Cu₈In₃Mg in R3m
functional: r2SCAN
main component V_zz of the EFG tensor at Mg: -0.13 ×10²¹ V/m²
η_Q(Mg): 0.00
absolute value of eQV_zz/h at the magnesium nucleus: 0.603 MHz
highest Mg NQR frequency: 0.181 MHz

BRh₃Sc in Pm3̄m
functional: r2SCAN
reflectivity at 450 nm: 64 %
reflectivity at 550 nm: 56 %
reflectivity at 633 nm: 54 %
reflectivity at 650 nm: 55 %

As₄Ba₄Ti in P4̄3n
functional: r²SCAN+SOC
magnitude of the valence-band spin splitting: 3 meV
CB spin splitting: 0.00 meV

ClNZn₂ in I4̄2d
functional: HSE06
computed minimum direct band gap: 3.17 eV
computed band gap with SOC: 3.16 eV
observed: ClNZn2 (Pna21): band gap = 3.21 eV

As₃Cr₃K₂ in Amm2
functional: r2SCAN
remark: metallic, and in good metals electrons carry most of the heat
bulk-to-shear modulus ratio: 1.55
speed of longitudinal sound waves: 3.86 km/s
shear wave velocity: 2.27 km/s
mean sound velocity v_m: 2.52 km/s
Θ_D: 260 K
κ_L,min: 0.56 W/m-K
observed: As3Cr3K2 (hexagonal quasi-one-dimensional, P-6m2): Debye temperature = 218 K (ceramic, calorimetric, low-temperature specific heat)

Cr₃V₂W in Cmmm
functional: r2SCAN
maximum ρλ over the transport axes: 8.83 ×10⁻¹⁶ Ω m²
spin polarisation of the current: -29 %

Na3Mn2InSe6 in C2/m
functional: r2SCAN
electron occupation of the 3d subshell per manganese atom: 5.2
occupied Mn 3d band center relative to the Fermi level: -3.37 eV
electron occupation of the 5s subshell per indium atom: 1.0
occupied In 5s band center relative to the Fermi level: -6.44 eV
electron occupation of the 5p subshell per indium atom: 1.6
electron occupation of the 4p subshell per selenium atom: 4.9

CrLi₃N₃Sr in R3̄
functional: r2SCAN
mean Bader atomic volume of lithium: 3.1 Å³
mean Bader atomic volume of strontium: 16.8 Å³
mean Bader atomic volume of chromium: 10.6 Å³
mean Bader atomic volume of nitrogen: 18.5 Å³

Fe₂KLiP₂ in P4mm
functional: r2SCAN
maximum sphere-projected spin moment: 2.57 μB
energy difference E_non-AM − E_AM between the most stable non-altermagnetic and altermagnetic orders: -167 meV per magnetic atom

MgIn in Cm
functional: r2SCAN
electron occupation of the 5s subshell per indium atom: 1.5
occupied In 5s band center relative to the Fermi level: -5.14 eV
electron occupation of the 5p subshell per indium atom: 2.6
occupied In 5p band center relative to the Fermi level: -3.04 eV

C10H6N2O6Re2 in P21/m
functional: r2SCAN
E_g (r2SCAN, no SOC): 2.12 eV

AgNi₄Y in F4̄3m
functional: r2SCAN
volume-normalized absorption cross section of a small nanosphere in water (400–700 nm): 20 μm²/μm³
volume-normalized absorption cross section of a small nanosphere in water (700–1350 nm): 4.0 μm²/μm³

Ag₂AlBiSe₄ in Pmn2₁
functional: r²SCAN shifted to the HSE06 gap+SOC
RI (long-wavelength limit): 2.95
high-frequency dielectric constant: 8.68
index of refraction n for 589 nm light: 3.32
long-wavelength Δn: 0.585
birefringence value (Δn) at λ = 589 nm: 0.428
direct absorption onset at α = 1 μm⁻¹: 1.55 eV

CuS in F4̄3m
functional: r2SCAN
bare intraband plasma frequency ħω_p: 5.88 eV
lowest plasmon excitation energy: 2.50 eV
optical transparency window width ΔE above the plasmon: 0.09 eV
−Re(ε)/Im(ε) at a wavelength of 633 nm: 5.3
solar absorptivity of the opaque material: 24 %
light transmittance τ_v of a 10 nm layer: 88 %
observed: CuS (P63/mmc): plasma energy = 4.5 eV (nanostructure, Drude fit)

lithium formate monohydrate (CH₃LiO₃)
functional: r²SCAN+rVV10
minimum H–O interatomic distance: 0.98 Å
minimum H–C interatomic distance: 1.10 Å
minimum C–O interatomic distance: 1.26 Å
minimum Li–O interatomic distance: 1.90 Å

CdNdTl in P6₃/mmc
functional: r2SCAN
compression modulus: 59 GPa

Cr₃Ir₅ in I4/mmm
functional: r2SCAN
Cr 3d projected DOS at the Fermi level (states/eV per Cr atom): 0.67
Ir 5d projected DOS at the Fermi level (states/eV per Ir atom): 0.57

Cr3GeN in P-421m
functional: r2SCAN
shear elastic modulus: 65.2 GPa
Young's modulus of elasticity: 167 GPa
negative ratio of transverse to axial strain: 0.28
density: 6.41 g/cc
bulk modulus (K): 125 GPa
universal elastic anisotropy index: 0.35

B₇VY₃ in Cmcm
functional: r2SCAN
net spin moment: 0.02 μB/atom

PPd₆Sr₂Te in Pmmn
functional: r2SCAN
electron occupation of the 4d subshell per palladium atom: 9.4
occupied Pd 4d band center relative to the Fermi level: -3.00 eV
electron occupation of the 3p subshell per phosphorus atom: 3.7
occupied P 3p band center relative to the Fermi level: -4.63 eV
electron occupation of the 5s subshell per tellurium atom: 1.7
occupied Te 5s band center relative to the Fermi level: -12.95 eV

MnSnS2 in R-3m
functional: r2SCAN
net spin moment: 0.95 μB/atom

Br₂CdCl₆Ga₂ in P3̄
functional: r²SCAN+rVV10
mean Bader atomic volume of cadmium: 16.1 Å³
mean Bader atomic volume of gallium: 11.7 Å³
mean Bader atomic volume of bromine: 38.4 Å³
mean Bader atomic volume of chlorine: 30.1 Å³

AlHSiSr in P3m1
functional: HSE06
computed energy band gap: 1.14 eV
observed: optical gap = 0.63 eV (at an unstated temperature, by optical absorption)

Sr2Pt7Al12 in P-6
functional: r2SCAN
Drude plasma energy ħΩ_p: 3.59 eV
rms band velocity at the Fermi level: 4.92 ×10⁵ m/s
bulk resistivity × electron mean free path: 20.4 ×10⁻¹⁶ Ω m²
minimum plasma frequency: 2.37 eV
Drude plasma energy (maximum over directions): 5.25 eV
best-axis ρλ: 10.8 ×10⁻¹⁶ Ω m²

La4InGa3 in R-3m
functional: r2SCAN
real part of the relative permittivity at 633 nm: -2.2
dielectric loss factor ε″ at 633 nm wavelength: 24

Sr2NiCu3Ge4 in P-4m2
functional: r2SCAN
computed energy band gap: 0.00 eV

BaPt2Cd4 in P42/mnm
functional: r2SCAN
reflection dip wavelength λ_dip: 490 nm
reflectance R(λ_dip): 49 %

FeNi₅Pd₆ in P2/m
functional: r2SCAN
mean atomic volume: 13.1 Å^3/atom

YRh2In5 in Immm
functional: r2SCAN
electron occupation of the 5p subshell per indium atom: 2.1
occupied In 5p band center relative to the Fermi level: -3.50 eV

Mo₂O₈RbY in P3̄m1
functional: r2SCAN
mean atomic volume: 19.9 Å^3/atom

CsSr2Cr2F11 in I4/mmm
functional: r²SCAN+U
m_n* parallel to the (001) plane: 8.4 m_e
effective electron mass in the c direction: 2.8 m_e

LiNa₃Pu₂S₆ in C2/m
functional: HSE06
computed minimum direct band gap: 1.74 eV